Computed values

Q: What does DFT-HSE06 give for AlTi [Cm]?
A: The DOS near E<sub>F</sub> (about ±0.2 eV) is 0.336 states/eV per atom.

Q: What does DFT-r2SCAN give for ordered Sn<sub>0.5</sub>Si<sub>0.5</sub>O<sub>2</sub> [Cmmm] (remark: without LO-TO splitting)?
A: The highest optical phonon frequency at Γ is 859 cm^-1.

Q: What does DFT-PBEsol give for BaLi<sub>2</sub>Na<sub>2</sub>P<sub>2</sub> [R-3m]?
A: The c<sub>33</sub> is 60.84 GPa, the c<sub>44</sub> is 25.03 GPa, the Poisson's ratio (Hill) is 0.200, the polycrystalline longitudinal sound velocity is 5.051 km s⁻¹, the polycrystalline transverse sound velocity is 3.095 km s⁻¹ and the Debye temperature Θ<sub>D</sub> from the average sound velocity is 363.9 K.

Task: estimate the rSCAN result for Ti<sub>2</sub>LiAs<sub>3</sub> [P-4m2].
Answer: V/N 16.3 Å^3/atom

Task: estimate the DFT-r2SCAN result for AgCsSeF<sub>6</sub> [P312] (remark: without LO-TO splitting).
Answer: highest optical phonon frequency at Γ 517 cm^-1

Q: What does OFR2 give for TaNb3Co4Ge4 [P-43m]?
A: The formation energy from the elements is -0.57 eV atom⁻¹.

Task: estimate the PET-OMAD-S (machine-learned potential) result for TaYAs [I4/mmm].
Answer: polycrystalline shear modulus in the Voigt-Reuss-Hill approximation 51.20 GPa, modulus of elasticity (Hill average) 133.6 GPa, c<sub>11</sub> 158.8 GPa, c<sub>12</sub> 134.6 GPa, c<sub>13</sub> 63.46 GPa and c<sub>33</sub> 189.5 GPa

Q: What does DFT-PBEsol give for AgCu2Sn [I-4m2]?
A: The formation energy from the elements is 0.06 eV atom⁻¹.

Q: What does DFT-r2SCAN give for GaAg<sub>2</sub>BSe<sub>2</sub>S<sub>2</sub> [C2]?
A: The V/N is 20.3 Å^3/atom.

Task: estimate the DFT-HSE06 result for KH [R3m].
Answer: theoretical electronic band gap 4.33 eV

Q: What does DFT-HSE06 give for Pt<sub>3</sub>Zr<sub>5</sub> [P-4m2]?
A: The V/N is 18.9 Å^3/atom.

Q: What does DFT-r2SCAN give for YCaSeS [R3m]?
A: The lattice constant a is 4.012 Å, the c-axis lattice parameter is 20.02 Å, the density is 4.282 g/cm³, the ⟨d<sub>NN</sub>⟩ is 2.823 Å, the minimum first-shell coordination distance d<sub>min</sub> of Se is 2.887 Å and the maximum first-shell bond length around selenium is 2.925 Å.

Q: What does DFT-HSE06 give for MgCN<sub>2</sub> [R-3m] ((0001) biaxial strain, ε = -2%)?
A: The theoretical electronic band gap is 4.91 eV.

Task: estimate the DFT-PBEsol result for SrTiSi2O7 [Cmcm].
Answer: V/N 12.4 Å^3/atom

Task: estimate the rev-vdW-DF2 result for orthorhombic SnAg<sub>3</sub> (uniaxially strained by +0.75% along [010]).
Answer: theoretical electronic band gap 0.00 eV
When unstrained SnAg3 (Pmmn) is measured, the band gap is 0 eV (a metal, no gap).

Task: estimate the SevenNet-l3i5 (machine-learned potential) result for YPtSn [P63mc] (remark: without LO-TO splitting).
Answer: highest optical phonon frequency at Γ 169 cm^-1

Task: estimate the PBEsol0 result for Al<sub>2</sub>Ca<sub>3</sub>O<sub>6</sub> [I4/mmm] (P = 6 GPa).
Answer: V/N 10.8 Å^3/atom
In experiments on Al2Ca3O6 (Pm-3m) at ambient pressure, the volume is 13.43 Å³/atom (diffraction).

Q: What does DFT-PBEsol give for delafossite GaCuO<sub>2</sub> (+1% biaxial strain in (10-10), no Poisson relaxation) (remark: without LO-TO splitting)?
A: The highest optical phonon frequency at Γ is 680 cm^-1.
Measurements on unstrained GaCuO2 (rhombohedral delafossite, R-3m) find a highest zone-centre phonon of 729 cm⁻¹ (Raman spectroscopy).

Task: estimate the DFT-HSE06 result for Ti<sub>3</sub>NbSi<sub>4</sub> [Pmm2] (remark: doubtful: it includes the strain energy of another functional's geometry).
Answer: formation energy from the elements -0.49 eV atom⁻¹

Task: estimate the MS-PBEl result for FeB4 [Immm].
Answer: formation energy from the elements -0.11 eV atom⁻¹

Task: estimate the r2SCAN+D3(BJ) result for Sn<sub>3</sub>TiS<sub>3</sub>Se<sub>5</sub> [P3m1] (uniaxial strain ∥ [1-100]: +1.6%, transverse dimensions constant) (remark: without LO-TO splitting).
Answer: highest optical phonon frequency at Γ 331 cm^-1

Q: What does DFT-r2SCAN give for β-Ga2O3 [C2/m] (-2% uniaxial strain along [010])?
A: The lattice constant a is 12.38 Å, the cell parameter along the b axis is 2.978 Å, the c-axis lattice parameter is 5.807 Å, the density is 5.981 g/cm³, the ⟨d<sub>NN</sub>⟩ is 1.858 Å and the minimum first-shell coordination distance d<sub>min</sub> of O is 1.830 Å.
In the lab, Ga2O3 (C2/m) shows a = 4.982, c = 13.433 Å (298 K, on the paper's own axes). In the lab, unstrained Ga2O3 (beta, C2/m) shows a density of 5.88 g/cm³.

Q: What does DFT-r2SCAN give for SnInCu<sub>10</sub> [C2/m]?
A: The V/N is 13.1 Å^3/atom.

Task: estimate the BLYP result for BaO [F-43m].
Answer: energy relative to the rock-salt phase 61.88 meV atom⁻¹